mBEEF gives Ta3Nb2Bi (space group Cmmm) an electronic density of states near the Fermi level (within about 0.4 eV) of 0.692 states/eV per atom.
r²SCAN predicts that NaCuS (space group P6_3/mmc) (remark: without LO-TO splitting) has a highest Γ-point phonon frequency of 271 cm^-1.
MACE-MPA-0 (machine-learned potential) gives ScAgZn2 (space group F-43m) a Voigt–Reuss–Hill shear modulus of 22.18 GPa, a polycrystalline Young's modulus (Hill) of 60.75 GPa, an elastic tensor component C11 of 89.34 GPa, an elastic tensor component C12 of 71.65 GPa, an elastic tensor component C44 of 40.31 GPa and a Hill-averaged Poisson ratio of 0.369.
r²SCAN+rVV10 gives Ta2Mo2Se5Te3 (space group P3m1) a net magnetic moment μ of 0.1 μB/atom.
N12 predicts that HfSn2O6 (space group P-31m) (+2.4% [0001] uniaxial strain) has a strain energy of 3.228 meV atom⁻¹ and a tension-positive uniaxial stress of 3.901 GPa.
GGA-PBEsol predicts that MgHg3S2Te2 (space group Amm2) has a lowest Γ-point phonon frequency excluding acoustic modes (imaginary reported as negative) of 13.60 cm^-1.
DD-r²SCANH predicts that Ga3AlPAs3 (space group Pmm2) (+3% (001) biaxial strain, out-of-plane dimension fixed) has a calculated Eg of 1.5 eV.
HSEsol gives Ta2PtPd (space group Cmmm) ((001) biaxial strain, ε = +1.5%) a lowest Γ-point phonon frequency excluding acoustic modes (imaginary reported as negative) of 56.23 cm^-1.
GGA-PBEsol gives In3GaAl2P6 (space group Pmm2) a directionally averaged hole effective mass (harmonic mean) of 0.221 mₑ, a Voigt–Reuss–Hill shear modulus of 38.87 GPa, a polycrystalline Young's modulus (Hill) of 99.62 GPa, a Hill-averaged Poisson ratio of 0.281 and an empirical-model Hv of 5.870 GPa.
HISS predicts that alpha-SnS (space group Pnma) (+3% biaxial strain in the (001) plane) has a calculated smallest valence-to-conduction band gap at the same k-point of 2.115 eV, a strain energy of 5.345 meV atom⁻¹ and an average in-plane stress (tensile positive) of 1.085 GPa. Experimentally, unstrained SnS (orthorhombic puckered-layer (Pmcn), Pnma) has a smallest direct gap of 1.28 eV (300 K, polarized reflection/transmission).
PET-OMAD-S (machine-learned potential) gives SrCaAsI (space group R3m) a lowest Γ-point phonon frequency excluding acoustic modes (imaginary reported as negative) of 62.58 cm^-1, a mean κ_lat (T = 300 K) of 1.500 W/(m·K), an in-plane (⊥ c) lattice thermal conductivity at 300 K of 1.742 W/(m·K), a c-axis lattice thermal conductivity at 300 K of 1.016 W/(m·K) and an average κL at 300 K (isotopically pure) of 1.504 W/(m·K).
RS-DDH predicts that indium monosulfide (space group Pnnm) has a calculated smallest valence-to-conduction band gap at the same k-point of 2.491 eV. As measured, it has a smallest direct gap of 2.58 eV (orthorhombic, single crystal, 10 K, optical absorption).